Relaxed structures from a DFT study of interstitial Ru in Si2CN4 (Aea2)

They can include metastable forms and reference structures, such as a clean host or a free molecule. Learned potentials proposed many of the starting structures, and made any amorphous part.

A periodic cell (C12N48RuSi24), relaxed in r2SCAN with forces of up to 0.23 eV/Å left:
85
Lattice="10.9346 0 0 5.4673 -6.963 -7.2743 5.4673 6.963 -7.2743" pbc="T T T"
C 11.533 -0.038 -14.363
C 16.191 0.061 -14.307
C 13.532 0.01 -12.278
N 13.542 -1.245 -12.183
C 19.16 0.072 -11.873
N 18.993 1.266 -11.86
N 19.315 -1.125 -11.823
N 13.518 1.142 -11.787
Si 7.653 -4.199 -9.695
Si 13.14 -4.139 -9.662
Si 10.39 -2.817 -9.681
Si 15.871 -2.809 -9.677
Si 11.459 2.821 -9.669
Si 16.916 2.819 -9.707
Si 8.678 4.167 -9.657
Si 14.207 4.155 -9.687
C 16.376 0.004 -9.486
N 16.477 1.203 -9.514
N 10.743 -1.182 -9.403
N 16.273 -1.194 -9.401
C 10.908 0.014 -9.399
N 11.062 1.211 -9.322
N 17.063 -3.815 -8.955
N 7.522 3.066 -8.956
N 10.239 3.841 -8.952
N 11.615 -3.786 -8.933
N 8.882 -3.223 -8.949
N 14.337 -3.122 -8.942
N 12.977 3.207 -8.93
N 15.724 3.798 -8.933
Si 5.966 -4.249 -7.276
Si 11.48 -4.119 -7.258
Si 8.698 -2.912 -7.271
Si 14.217 -2.762 -7.259
Si 7.642 2.691 -7.279
Si 13.168 2.912 -7.25
Si 10.357 4.182 -7.281
Si 15.967 4.162 -7.257
N 5.521 -5.867 -7.09
Ru 7.928 5.9 -7.061
N 11.194 -5.804 -6.993
N 8.31 -1.294 -6.982
N 13.925 -1.104 -6.995
C 8.191 -0.1 -7.018
C 13.699 0.083 -6.993
N 8.082 1.101 -6.985
N 5.828 5.663 -7.024
N 10.203 5.902 -7.018
N 13.472 1.271 -6.932
N 7.493 -3.873 -6.519
N 12.971 -3.707 -6.509
N 10.221 -3.224 -6.511
N 15.708 -3.215 -6.51
N 6.13 3.029 -6.515
N 11.652 3.362 -6.51
N 8.855 3.708 -6.529
N 14.4 3.907 -6.524
Si 10.379 -2.786 -4.851
Si 7.67 -4.196 -4.836
Si 13.142 -4.068 -4.833
Si 4.957 -2.837 -4.837
Si 5.969 2.774 -4.817
Si 11.457 2.899 -4.849
Si 8.673 4.108 -4.84
Si 14.21 4.206 -4.827
N 10.709 -1.13 -4.675
C 10.886 0.065 -4.696
N 11.047 1.263 -4.686
N 5.42 -1.226 -4.601
C 5.485 -0.024 -4.558
N 5.562 1.177 -4.45
N 6.145 -3.838 -4.08
N 11.623 -3.717 -4.09
N 8.876 -3.181 -4.09
N 3.411 -3.08 -4.074
N 7.498 3.13 -4.073
N 12.975 3.22 -4.097
N 4.788 3.81 -4.092
N 10.211 3.857 -4.1
N 2.522 1.132 -2.226
N 8.387 -1.175 -2.147
C 8.233 0.02 -2.147
N 8.069 1.214 -2.087
N 2.641 -1.257 -1.885
C 2.565 0.007 -1.71

A periodic cell (C12N48RuSi24, charge -1, atomic moments summing to 1 μB), relaxed in r2SCAN with forces of up to 0.47 eV/Å left:
85
Lattice="10.9346 0 0 5.4673 -6.963 -7.2743 5.4673 6.963 -7.2743" pbc="T T T"
C 16.415 -0.025 -14.27
C 11.128 0.129 -14.162
C 13.346 0.02 -12.191
N 13.832 -1.193 -11.94
N 19.309 -1.196 -11.833
C 19.177 0.003 -11.846
N 13.653 1.184 -11.764
N 19.031 1.199 -11.786
Si 13.16 -4.171 -9.673
Si 7.691 -4.101 -9.655
Si 10.441 -2.817 -9.656
Si 15.88 -2.796 -9.677
Si 11.486 2.812 -9.696
Si 16.963 2.833 -9.677
Si 14.205 4.119 -9.706
Si 8.773 4.184 -9.681
N 10.862 -1.203 -9.402
N 16.125 -1.141 -9.443
C 10.966 -0.002 -9.447
C 16.387 0.033 -9.446
N 11.057 1.2 -9.41
N 16.657 1.206 -9.376
N 11.645 -3.809 -8.917
N 17.136 -3.679 -8.92
N 14.378 -3.208 -8.924
N 8.92 -3.14 -8.914
N 13.002 3.148 -8.932
N 7.544 3.224 -8.934
N 10.284 3.798 -8.933
N 15.722 3.779 -8.944
Si 14.212 -2.827 -7.251
Si 7.69 2.848 -7.265
Si 13.177 2.799 -7.257
Si 15.834 4.258 -7.296
Si 11.491 -4.168 -7.239
Si 5.991 -4.109 -7.249
Si 8.755 -2.807 -7.231
Si 10.45 4.112 -7.249
N 16.298 -5.636 -7.143
N 16.031 5.915 -7.128
N 11.106 -5.793 -6.977
N 8.441 -1.157 -6.963
N 13.708 -1.224 -7.028
C 8.151 0.013 -7.018
C 13.649 -0.021 -7.041
N 7.844 1.182 -7.018
N 13.579 1.182 -6.989
N 10.796 5.742 -6.963
N 7.53 -3.771 -6.509
N 13.016 -3.823 -6.496
N 10.282 -3.181 -6.5
N 15.748 -3.053 -6.507
N 11.67 3.152 -6.498
N 6.216 3.388 -6.488
N 8.975 3.673 -6.485
N 14.382 3.772 -6.498
Ru 6.779 5.733 -5.993
Si 7.702 -4.218 -4.839
Si 13.18 -4.145 -4.816
Si 4.977 -2.776 -4.823
Si 10.42 -2.833 -4.822
N 5.602 1.237 -4.769
Si 11.501 2.811 -4.816
Si 6.025 2.872 -4.837
Si 14.227 4.142 -4.822
Si 8.776 4.154 -4.821
C 5.476 0.043 -4.652
C 10.967 -0.011 -4.581
N 11.133 1.183 -4.557
N 10.801 -1.204 -4.549
N 5.342 -1.148 -4.496
N 6.178 -3.775 -4.088
N 11.656 -3.788 -4.079
N 8.899 -3.171 -4.101
N 3.451 -3.146 -4.082
N 7.55 3.148 -4.075
N 13.015 3.174 -4.07
N 10.287 3.783 -4.072
N 4.79 3.768 -4.046
N 2.969 -1.145 -2.168
C 8.186 -0.035 -2.174
N 8.012 1.157 -2.156
N 8.333 -1.23 -2.143
C 2.768 0.044 -2.148
N 2.578 1.233 -2.091

A periodic cell (C12N48RuSi24, charge -2), relaxed in r2SCAN with forces of up to 0.13 eV/Å left:
85
Lattice="10.9346 0 0 5.4673 -6.963 -7.2743 5.4673 6.963 -7.2743" pbc="T T T"
C 10.977 -0.017 -14.347
C 16.388 -0.033 -14.299
N 13.754 -1.186 -11.984
C 13.644 0.017 -11.967
N 19.278 -1.191 -11.898
C 19.171 0.013 -11.926
N 13.507 1.215 -11.92
N 19.085 1.216 -11.919
N 16.547 1.066 -9.795
Si 13.147 -4.17 -9.698
Si 7.694 -4.141 -9.688
Si 10.426 -2.83 -9.702
Si 16.937 2.689 -9.721
Si 11.463 2.824 -9.715
Si 8.715 4.122 -9.685
Si 14.224 4.104 -9.688
Si 15.896 -2.735 -9.643
N 10.894 -1.211 -9.491
C 10.966 -0.008 -9.5
N 11.057 1.196 -9.473
N 16.257 -1.209 -9.072
N 17.095 -3.83 -8.967
N 14.356 -3.192 -8.953
C 16.533 0.074 -8.971
N 11.628 -3.817 -8.94
N 8.905 -3.152 -8.947
N 7.522 3.113 -8.946
N 12.981 3.146 -8.943
N 15.727 3.717 -8.945
N 10.249 3.784 -8.948
Si 6.055 -4.164 -7.283
Si 11.48 -4.171 -7.264
Si 14.231 -2.865 -7.281
Si 8.791 -2.707 -7.266
Si 7.617 2.712 -7.255
Si 13.113 2.789 -7.261
Si 10.368 4.106 -7.265
Si 15.862 4.125 -7.281
Ru 5.914 -0.358 -7.069
N 16.064 5.802 -7.088
N 5.892 -5.836 -7.01
N 11.19 -5.821 -7.004
N 13.976 -1.202 -6.979
N 8.81 -1.038 -7.044
C 7.826 -0.214 -7.044
C 13.674 -0.033 -7.022
N 13.351 1.131 -7.004
N 10.653 5.754 -6.99
N 7.633 1.075 -6.927
N 12.985 -3.773 -6.523
N 7.536 -3.684 -6.53
N 15.694 -3.34 -6.518
N 10.271 -3.231 -6.503
N 11.618 3.197 -6.501
N 6.162 3.267 -6.49
N 8.891 3.664 -6.503
N 14.35 3.733 -6.521
C 5.591 0.107 -5.156
Si 7.695 -4.101 -4.869
Si 4.981 -2.754 -4.89
N 5.405 -1.16 -4.903
Si 13.184 -4.116 -4.846
Si 10.45 -2.816 -4.844
Si 5.986 2.766 -4.838
Si 11.443 2.857 -4.815
Si 8.715 4.137 -4.846
Si 14.205 4.136 -4.848
N 10.827 -1.174 -4.588
C 10.911 0.029 -4.612
N 11.004 1.235 -4.56
N 5.607 1.18 -4.444
N 11.679 -3.755 -4.096
N 6.185 -3.748 -4.1
N 8.927 -3.174 -4.093
N 3.461 -3.138 -4.096
N 7.51 3.182 -4.078
N 12.981 3.178 -4.091
N 4.781 3.8 -4.099
N 10.257 3.883 -4.079
C 2.751 -0.009 -2.182
C 8.221 -0.031 -2.18
N 2.634 1.191 -2.179
N 2.854 -1.212 -2.116
N 8.371 -1.229 -2.143
N 8.085 1.167 -2.143

A periodic cell (C12N48RuSi24), relaxed in r2SCAN with forces of up to 0.25 eV/Å left:
85
Lattice="10.9346 0 0 5.4673 -6.963 -7.2743 5.4673 6.963 -7.2743" pbc="T T T"
C 16.396 0.014 -14.353
C 10.938 0.001 -14.268
C 19.079 -0.074 -11.861
C 13.65 0.11 -11.888
N 18.852 1.113 -11.866
N 13.555 1.306 -11.877
N 19.305 -1.263 -11.798
N 13.735 -1.094 -11.832
N 15.708 -3.011 -11.38
Si 7.628 -4.19 -9.695
Si 13.163 -4.102 -9.707
Si 10.382 -2.891 -9.719
Si 15.865 -2.759 -9.681
Si 11.463 2.792 -9.716
Si 16.89 2.851 -9.704
Si 8.705 4.085 -9.702
Si 14.173 4.204 -9.701
N 10.802 -1.256 -9.572
C 10.961 -0.058 -9.565
N 11.137 1.137 -9.528
N 16.439 1.239 -9.462
C 16.353 0.039 -9.418
N 16.254 -1.16 -9.309
N 11.626 -3.849 -8.967
N 17.051 -3.792 -8.96
N 8.863 -3.204 -8.967
N 12.966 3.19 -8.957
N 10.22 3.727 -8.957
N 14.337 -3.125 -8.941
N 7.499 3.103 -8.94
N 15.698 3.847 -8.947
Si 5.985 -4.131 -7.276
Si 11.431 -4.139 -7.269
Si 14.166 -2.816 -7.255
Si 8.721 -2.744 -7.29
Si 7.697 2.814 -7.25
Si 13.099 2.816 -7.279
Si 10.393 4.162 -7.3
Si 15.848 4.155 -7.263
N 8.384 -1.11 -7.105
N 10.841 5.777 -7.121
N 5.646 -5.768 -6.99
N 11.016 -5.75 -6.982
C 13.605 -0.014 -7.013
N 13.445 1.181 -7.016
N 13.771 -1.207 -6.95
N 5.304 5.768 -6.926
N 8.271 1.277 -6.75
C 8.345 0.011 -6.58
N 12.967 -3.832 -6.535
N 7.49 -3.716 -6.541
N 15.691 -3.17 -6.525
N 10.244 -3.126 -6.547
N 6.136 3.137 -6.546
N 11.583 3.18 -6.527
N 14.332 3.762 -6.525
N 8.851 3.918 -6.549
Si 13.092 -4.192 -4.852
Si 7.681 -4.039 -4.866
Si 4.896 -2.838 -4.851
Si 10.41 -2.696 -4.867
Si 6.016 2.788 -4.876
Si 11.338 2.82 -4.851
Si 8.727 4.286 -4.87
Si 14.139 4.06 -4.845
N 10.851 -1.077 -4.678
C 10.305 0.057 -4.679
Ru 8.444 1.077 -4.655
N 5.19 -1.155 -4.593
C 5.656 -0.055 -4.631
N 6.173 1.069 -4.615
N 10.543 1.319 -4.613
N 6.155 -3.737 -4.104
N 11.601 -3.734 -4.103
N 3.403 -3.245 -4.102
N 8.882 -3.075 -4.111
N 12.905 3.07 -4.117
N 7.518 3.261 -4.123
N 4.719 3.604 -4.102
C 8.308 -0.002 -2.595
N 8.296 1.253 -2.502
N 2.866 -1.247 -2.177
C 2.687 -0.054 -2.193
N 8.321 -1.134 -2.105
N 2.519 1.141 -2.146

A periodic cell (C12N48RuSi24, charge -1, atomic moments summing to 0.9 μB), relaxed in r2SCAN with forces of up to 0.29 eV/Å left:
85
Lattice="10.9346 0 0 5.4673 -6.963 -7.2743 5.4673 6.963 -7.2743" pbc="T T T"
C 11.009 -0.028 -14.336
C 16.383 -0.048 -14.296
N 13.74 -1.173 -11.962
C 13.623 0.031 -11.955
N 19.274 -1.193 -11.888
C 19.172 0.01 -11.899
N 13.477 1.229 -11.915
N 19.086 1.214 -11.862
N 15.727 -3.06 -11.339
N 16.497 1.072 -9.769
Si 13.141 -4.174 -9.696
Si 7.693 -4.143 -9.689
Si 10.427 -2.82 -9.7
Si 16.924 2.704 -9.716
Si 11.461 2.836 -9.718
Si 8.714 4.129 -9.684
Si 14.22 4.111 -9.679
Si 15.886 -2.749 -9.628
N 10.899 -1.203 -9.507
C 10.97 0 -9.528
N 11.053 1.205 -9.516
N 17.097 -3.818 -8.961
N 14.351 -3.198 -8.954
N 16.24 -1.21 -8.977
C 16.478 0.07 -8.985
N 11.624 -3.817 -8.94
N 8.904 -3.151 -8.945
N 7.516 3.108 -8.947
N 12.976 3.152 -8.94
N 15.723 3.714 -8.937
N 10.242 3.783 -8.943
Si 6.057 -4.17 -7.281
Si 11.484 -4.195 -7.265
Si 14.207 -2.878 -7.279
Si 8.815 -2.737 -7.265
Si 7.625 2.748 -7.258
Si 13.106 2.781 -7.259
Si 10.367 4.103 -7.26
Si 15.857 4.12 -7.272
N 8.923 -1.048 -7.06
Ru 6.051 -0.317 -7.085
C 8.004 -0.186 -7.068
N 16.115 5.784 -7.059
N 5.913 -5.842 -7.017
N 11.189 -5.839 -7.014
N 13.87 -1.235 -6.985
C 13.624 -0.054 -7.025
N 7.691 1.065 -7.004
N 13.372 1.127 -7.006
N 10.639 5.742 -6.972
N 12.987 -3.813 -6.52
N 7.532 -3.656 -6.522
N 15.674 -3.369 -6.525
N 10.274 -3.267 -6.491
N 6.152 3.221 -6.492
N 11.61 3.188 -6.493
N 8.886 3.668 -6.489
N 14.345 3.73 -6.519
N 5.357 -1.142 -5.17
C 5.579 0.133 -5.184
Si 7.694 -4.082 -4.861
Si 4.955 -2.768 -4.918
Si 13.179 -4.131 -4.84
Si 10.455 -2.812 -4.841
Si 5.983 2.776 -4.827
Si 11.441 2.857 -4.803
Si 14.203 4.137 -4.848
Si 8.713 4.157 -4.833
N 10.835 -1.171 -4.595
C 10.909 0.034 -4.604
N 10.981 1.242 -4.543
N 5.597 1.169 -4.446
N 11.678 -3.754 -4.084
N 6.187 -3.678 -4.096
N 8.932 -3.167 -4.086
N 3.452 -3.125 -4.1
N 7.511 3.175 -4.083
N 12.982 3.18 -4.089
N 4.78 3.791 -4.096
C 2.743 -0.009 -2.172
C 8.222 -0.029 -2.167
N 2.638 1.193 -2.169
N 2.84 -1.213 -2.11
N 8.372 -1.226 -2.125
N 8.081 1.168 -2.141

A periodic cell (C12N48RuSi24, charge +1, atomic moments summing to 1 μB), relaxed in r2SCAN with forces of up to 0.24 eV/Å left:
85
Lattice="10.9346 0 0 5.4673 -6.963 -7.2743 5.4673 6.963 -7.2743" pbc="T T T"
C 11.551 -0.001 -14.344
C 16.172 0.071 -14.273
N 13.585 -1.267 -12.187
C 13.523 -0.011 -12.153
C 19.198 0.11 -11.855
N 19.348 -1.088 -11.821
N 19.043 1.305 -11.824
N 13.482 1.127 -11.716
Si 7.656 -4.121 -9.72
Si 10.404 -2.799 -9.658
Si 15.878 -2.813 -9.658
Si 16.937 2.817 -9.688
Si 14.222 4.159 -9.669
Si 13.144 -4.145 -9.633
Si 11.469 2.832 -9.64
Si 8.709 4.158 -9.635
C 16.413 -0.001 -9.466
N 16.549 1.195 -9.469
N 10.712 -1.16 -9.365
N 16.276 -1.197 -9.411
C 10.888 0.034 -9.359
N 11.051 1.231 -9.284
N 11.624 -3.767 -8.908
N 17.088 -3.815 -8.933
N 8.9 -3.252 -8.921
N 14.352 -3.133 -8.921
N 7.535 3.105 -8.926
N 12.993 3.211 -8.915
N 15.743 3.796 -8.916
N 10.26 3.877 -8.926
Si 7.658 2.677 -7.257
Si 5.971 -4.233 -7.25
Si 11.49 -4.106 -7.234
Si 8.7 -2.924 -7.242
Si 14.226 -2.749 -7.243
Si 13.186 2.92 -7.234
Si 15.977 4.138 -7.244
Si 10.367 4.196 -7.248
N 5.496 -5.858 -7.103
N 11.182 -5.797 -6.977
N 8.258 -1.32 -6.979
N 13.924 -1.094 -6.99
C 8.164 -0.123 -7.015
C 13.717 0.097 -6.978
N 8.071 1.079 -6.986
N 5.858 5.671 -7.01
Ru 7.838 5.865 -6.954
N 10.163 5.916 -6.97
N 13.51 1.289 -6.905
N 7.51 -3.916 -6.489
N 12.982 -3.694 -6.49
N 10.226 -3.217 -6.487
N 15.723 -3.198 -6.487
N 6.149 3.036 -6.488
N 11.673 3.384 -6.5
N 8.886 3.666 -6.5
N 14.419 3.924 -6.514
Si 11.479 2.903 -4.851
Si 7.664 -4.189 -4.796
Si 13.153 -4.046 -4.815
Si 4.966 -2.812 -4.815
Si 10.389 -2.779 -4.827
Si 5.97 2.78 -4.789
Si 8.702 4.053 -4.817
Si 14.234 4.25 -4.825
C 10.912 0.067 -4.684
N 11.11 1.26 -4.693
N 5.437 -1.209 -4.569
N 10.711 -1.124 -4.633
C 5.485 -0.007 -4.532
N 5.531 1.195 -4.42
N 6.141 -3.828 -4.054
N 11.635 -3.711 -4.068
N 8.887 -3.192 -4.07
N 3.412 -3.037 -4.052
N 12.986 3.276 -4.099
N 4.802 3.84 -4.073
N 10.229 3.829 -4.075
N 7.503 3.125 -4.046
N 2.528 1.151 -2.384
N 8.428 -1.172 -2.116
C 2.614 -0.001 -2.084
C 8.241 0.018 -2.117
N 8.046 1.206 -2.057
N 2.684 -1.216 -1.8

A periodic cell (C12N48RuSi24, charge -2), relaxed in r2SCAN with forces of up to 0.14 eV/Å left:
85
Lattice="10.9346 0 0 5.4673 -6.963 -7.2743 5.4673 6.963 -7.2743" pbc="T T T"
C 15.807 0.165 -14.331
C 13.654 0.076 -12.374
N 13.682 -1.184 -12.038
N 19.314 -1.169 -11.858
C 19.16 0.026 -11.881
N 19.008 1.222 -11.825
N 13.568 1.184 -11.73
Si 7.681 -4.249 -9.72
Si 13.146 -4.145 -9.691
Si 10.406 -2.856 -9.684
Si 15.889 -2.83 -9.675
Si 11.461 2.802 -9.674
Si 16.922 2.822 -9.691
Si 14.198 4.139 -9.684
Si 8.699 4.199 -9.668
C 16.39 -0.007 -9.458
N 16.493 1.193 -9.486
N 10.786 -1.217 -9.45
N 16.298 -1.209 -9.363
C 10.922 -0.018 -9.444
N 11.036 1.183 -9.365
N 7.522 3.107 -8.955
N 10.248 3.81 -8.953
N 11.632 -3.815 -8.932
N 17.091 -3.841 -8.943
N 8.892 -3.23 -8.941
N 14.359 -3.169 -8.935
N 12.989 3.151 -8.934
N 15.717 3.803 -8.935
Si 6.101 -4.237 -7.257
Si 11.454 -4.219 -7.255
Si 14.221 -2.857 -7.253
Si 8.772 -2.825 -7.272
Si 7.626 2.762 -7.271
Si 13.131 2.842 -7.252
Si 10.323 4.182 -7.276
Si 15.885 4.228 -7.26
N 8.601 -1.154 -7.073
C 8.175 -0.029 -7.073
N 16.072 5.883 -7.053
Ru 8.104 6.592 -7.075
C 6.065 6.756 -7.067
N 6.264 -5.908 -7.015
N 11.177 -5.864 -7.049
N 13.949 -1.187 -6.975
C 13.674 -0.007 -7
N 7.743 1.094 -7.022
N 13.396 1.173 -6.972
N 10.185 5.87 -7.009
N 12.971 -3.79 -6.512
N 7.525 -3.655 -6.47
N 15.713 -3.346 -6.511
N 10.267 -3.204 -6.504
N 6.147 3.215 -6.507
N 11.636 3.334 -6.518
N 8.905 3.587 -6.49
N 14.37 3.785 -6.515
Si 4.97 -2.871 -4.852
Si 11.433 2.895 -4.856
Si 8.677 4.186 -4.861
Si 7.714 -4.192 -4.823
Si 13.153 -4.116 -4.83
Si 10.415 -2.795 -4.838
Si 5.984 2.818 -4.842
Si 14.185 4.153 -4.843
N 5.389 -1.227 -4.734
C 5.493 -0.024 -4.691
C 10.911 0.051 -4.689
N 11.007 1.253 -4.731
N 10.791 -1.151 -4.619
N 5.617 1.174 -4.614
N 6.173 -3.813 -4.067
N 11.639 -3.756 -4.084
N 3.432 -3.127 -4.091
N 8.904 -3.144 -4.083
N 7.494 3.167 -4.083
N 12.945 3.225 -4.099
N 4.757 3.767 -4.085
N 10.215 3.838 -4.083
N 2.576 1.093 -2.51
C 8.208 -0.004 -2.173
N 8.115 1.199 -2.169
N 8.296 -1.206 -2.136
N 2.759 -1.229 -1.983
C 2.696 0.051 -1.779

A periodic cell (C12N48RuSi24, charge -1, atomic moments summing to 0.9 μB), relaxed in r2SCAN with forces of up to 0.18 eV/Å left:
85
Lattice="10.9346 0 0 5.4673 -6.963 -7.2743 5.4673 6.963 -7.2743" pbc="T T T"
C 11.066 -0.07 -14.331
C 15.9 0.138 -14.313
C 13.712 0.12 -12.35
N 13.698 -1.161 -12.159
N 19.31 -1.161 -11.928
C 19.165 0.036 -11.901
N 19.042 1.235 -11.814
N 13.548 1.195 -11.681
Si 7.683 -4.22 -9.725
Si 13.138 -4.137 -9.699
Si 10.402 -2.85 -9.681
Si 15.882 -2.826 -9.68
Si 11.453 2.797 -9.684
Si 16.927 2.811 -9.697
Si 14.184 4.147 -9.683
Si 8.708 4.207 -9.662
N 16.507 1.188 -9.463
N 10.784 -1.216 -9.44
N 16.313 -1.215 -9.368
C 10.916 -0.017 -9.445
C 16.405 -0.013 -9.449
N 11.027 1.184 -9.382
N 7.516 3.132 -8.957
N 10.248 3.801 -8.954
N 17.084 -3.85 -8.947
N 11.624 -3.819 -8.934
N 8.885 -3.215 -8.939
N 14.356 -3.172 -8.938
N 12.98 3.148 -8.941
N 15.709 3.79 -8.941
Si 6.08 -4.206 -7.269
Si 11.464 -4.224 -7.253
Si 14.221 -2.86 -7.257
Si 8.763 -2.84 -7.265
Si 7.629 2.76 -7.28
Si 13.109 2.799 -7.263
Si 10.339 4.148 -7.273
Si 15.834 4.124 -7.267
N 6.171 -5.946 -7.06
C 8.138 -0.047 -7.054
Ru 8.397 6.732 -7.068
N 11.262 -5.879 -7.038
N 8.507 -1.192 -7.007
N 13.99 -1.199 -6.965
C 13.685 -0.029 -7.007
N 7.753 1.094 -7.049
N 13.383 1.142 -6.993
N 10.323 5.825 -6.964
N 16.027 5.807 -7.002
N 12.977 -3.783 -6.509
N 7.535 -3.748 -6.486
N 15.713 -3.354 -6.502
N 10.26 -3.218 -6.507
N 6.147 3.229 -6.507
N 11.627 3.276 -6.524
N 8.899 3.59 -6.501
N 14.348 3.733 -6.511
Si 11.422 2.883 -4.854
Si 8.687 4.191 -4.881
Si 7.712 -4.177 -4.806
Si 13.15 -4.11 -4.827
Si 4.96 -2.85 -4.846
Si 10.416 -2.794 -4.846
Si 5.983 2.83 -4.834
Si 14.17 4.151 -4.845
N 5.396 -1.215 -4.743
C 5.507 -0.013 -4.696
C 10.916 0.045 -4.668
N 11.001 1.249 -4.673
N 10.813 -1.159 -4.625
N 5.64 1.185 -4.616
N 6.166 -3.802 -4.077
N 11.627 -3.768 -4.086
N 3.421 -3.105 -4.087
N 8.896 -3.123 -4.085
N 7.487 3.215 -4.084
N 12.929 3.239 -4.095
N 4.746 3.776 -4.088
N 10.208 3.84 -4.087
N 2.589 1.121 -2.502
C 8.209 0.001 -2.181
N 8.119 1.202 -2.219
N 8.315 -1.2 -2.091
N 2.81 -1.202 -1.937
C 2.787 0.08 -1.798

A periodic cell (C24N96RuSi48, charge +2), relaxed in r2SCAN with forces of up to 0.11 eV/Å left:
169
Lattice="0 -13.9259 0 0 0 -14.5487 10.9346 -6.963 -7.2743" pbc="T T T"
C 10.911 -20.859 -21.597
N 10.782 -8.132 -21.557
N 10.212 -17.062 -21.074
Si 7.657 -18.051 -19.386
Si 10.363 -16.688 -19.4
Si 8.718 -9.745 -19.402
N 10.74 -15.06 -19.149
N 8.362 -8.123 -19.139
C 8.2 -6.929 -19.141
N 8.045 -5.736 -19.079
N 7.49 -10.703 -18.659
N 8.857 -17.052 -18.645
N 10.233 -10.119 -18.647
Si 8.691 -16.717 -16.967
Si 7.653 -11.091 -16.997
Si 4.904 -9.759 -16.977
Si 10.379 -9.746 -16.971
Si 5.976 -4.145 -16.988
C 10.892 -20.844 -16.734
N 8.26 -15.113 -16.663
C 8.141 -13.915 -16.734
N 8.007 -12.718 -16.728
N 5.298 -8.147 -16.689
N 10.733 -8.114 -16.711
C 5.429 -6.949 -16.73
N 5.555 -5.75 -16.702
N 7.495 -17.733 -16.236
N 10.209 -17.047 -16.212
N 6.131 -10.743 -16.239
N 3.389 -10.117 -16.22
N 8.871 -10.142 -16.222
N 4.79 -3.134 -16.222
Si 7.663 -18.143 -14.58
Si 0.48 -11.071 -14.562
Si 5.981 -11.126 -14.586
Si 2.185 -4.135 -14.563
Si 4.957 -16.813 -14.547
Si 10.338 -16.701 -14.53
Si 3.247 -9.771 -14.544
Si 8.701 -9.82 -14.544
N 5.599 -12.813 -14.417
C 5.52 -14 -14.313
C 10.868 -13.889 -14.289
N 0.119 -12.699 -14.297
C 8.157 -7.031 -14.309
C 2.765 -6.945 -14.292
N 2.585 -5.751 -14.288
N 8.079 -5.828 -14.317
N 10.601 -15.065 -14.197
N 8.225 -8.233 -14.231
N 2.96 -8.135 -14.227
N 5.471 -15.213 -14.055
N 8.825 -17.134 -13.797
N 7.495 -10.847 -13.801
N 2.004 -10.722 -13.805
N 4.754 -10.224 -13.793
N 10.224 -10.132 -13.799
N 6.128 -3.923 -13.811
N 0.682 -3.756 -13.8
N 3.416 -3.152 -13.808
Si 3.276 -2.783 -12.152
Si 8.63 -16.829 -12.125
Si 7.651 -11.154 -12.119
Si 2.134 -11.059 -12.134
Si 4.918 -9.852 -12.124
Si 10.375 -9.749 -12.127
Si 6.002 -4.292 -12.139
Si 0.529 -4.1 -12.123
N 7.814 -15.277 -11.881
Ru 5.566 -15.089 -11.89
N 3.421 -14.992 -11.879
C 7.956 -14.045 -11.898
C 2.901 -13.862 -11.91
N 2.477 -12.752 -11.892
N 7.956 -12.847 -11.86
N 5.341 -8.231 -11.863
N 10.642 -8.1 -11.864
C 5.377 -7.03 -11.851
C 0.033 -6.914 -11.868
C 10.826 -6.905 -11.883
N 5.402 -5.817 -11.776
N 0.279 -5.733 -11.8
N 7.504 -17.899 -11.367
N 10.173 -17.012 -11.386
N 6.125 -10.846 -11.361
N 0.646 -10.707 -11.37
N 3.402 -10.183 -11.367
N 8.875 -10.223 -11.373
N 2.042 -3.64 -11.366
N 4.865 -3.117 -11.411
Si 7.665 -18.155 -9.662
Si 4.965 -16.793 -9.653
Si 10.343 -16.695 -9.696
N 5.47 -15.141 -9.734
Si 0.486 -11.058 -9.685
Si 5.974 -11.091 -9.659
Si 3.233 -9.751 -9.699
Si 8.715 -9.826 -9.699
Si 2.192 -4.082 -9.696
C 5.507 -13.926 -9.518
C 10.886 -13.88 -9.466
N 8.276 -8.215 -9.495
N 2.898 -8.102 -9.519
C 2.748 -6.905 -9.53
N 2.612 -5.705 -9.503
N 10.644 -15.062 -9.415
N 0.126 -12.687 -9.429
N 5.576 -12.746 -9.351
C 8.159 -7.02 -9.424
N 8.028 -5.827 -9.295
N 8.839 -17.114 -8.955
N 10.234 -10.128 -8.951
N 3.432 -3.118 -8.956
N 6.141 -17.765 -8.924
N 7.5 -10.793 -8.938
N 2.007 -10.695 -8.946
N 4.751 -10.124 -8.948
N 0.686 -3.731 -8.948
Si 8.691 -16.735 -7.276
Si 2.152 -11.053 -7.266
Si 4.907 -9.765 -7.263
Si 10.389 -9.753 -7.279
Si 0.529 -4.114 -7.275
Si 3.261 -2.764 -7.263
Si 7.656 -11.104 -7.244
Si 5.975 -4.155 -7.227
N 2.93 -15.055 -7.051
N 8.268 -15.118 -7.047
C 2.71 -13.868 -7.049
C 8.156 -13.918 -7.021
N 2.505 -12.683 -7.003
N 5.294 -8.146 -7.025
C 5.43 -6.95 -7.004
N 0.181 -5.747 -7.04
N 8.031 -12.72 -6.945
N 5.561 -5.754 -6.926
N 7.498 -17.717 -6.517
N 0.641 -10.684 -6.52
N 6.127 -10.736 -6.526
N 3.386 -10.105 -6.524
N 8.874 -10.113 -6.528
N 2.04 -3.729 -6.529
N 4.776 -3.13 -6.527
Si 4.931 -16.701 -4.844
Si 0.469 -11.051 -4.849
Si 5.968 -11.075 -4.844
Si 3.224 -9.735 -4.849
Si 2.196 -4.092 -4.848
N 5.323 -15.086 -4.573
C 5.463 -13.889 -4.594
N 0.058 -12.672 -4.571
N 5.608 -12.695 -4.551
N 2.864 -8.107 -4.586
C 2.715 -6.911 -4.613
N 2.564 -5.715 -4.581
N 6.134 -17.692 -4.105
N 1.988 -10.694 -4.106
N 4.741 -10.11 -4.103
N 0.684 -3.712 -4.101
N 3.411 -3.121 -4.095
Si 2.156 -11.063 -2.435
Si 0.534 -4.105 -2.434
Si 3.263 -2.763 -2.418
C 2.716 -13.879 -2.169
N 2.517 -12.691 -2.167
N 0.177 -5.734 -2.187
N 2.927 -15.066 -2.095
N 0.644 -10.69 -1.684
N 2.046 -3.743 -1.678
